Calculated properties

Compound & Functional & Isotropic shear modulus [GPa] & Isotropic Young's modulus [GPa] & Isotropic Poisson's ratio & Elastic constant C11 [GPa] & Elastic constant C12 [GPa] & Elastic constant C13 [GPa] & measured \\
\hline
hcp osmium & PBE0 & 311 & 762 & 0.224 & 854 & 243 & 250 & shear modulus = 275.2 GPa (single crystal, Hill average of measured single-crystal constants), Young's modulus = 675.2 GPa (single crystal, Hill average of measured single-crystal constants), Poisson's ratio = 0.24 (293 K), C11 = 749.5 GPa (single crystal, 300 K), C12 = 229.9 GPa (single crystal, 300 K), C13 = 217.8 GPa (single crystal, 300 K) \\